At the r²SCAN+U level, ilmenite-type LiTaO3 (R-3) shows an energy of formation of -2.98 eV per atom. In the lab, LiTaO3 (rhombohedral, R3c) shows a formation enthalpy of -1416 kJ/mol, or -2.935 eV/atom (powder, 298 K, oxide melt solution calorimetry with thermochemical cycle).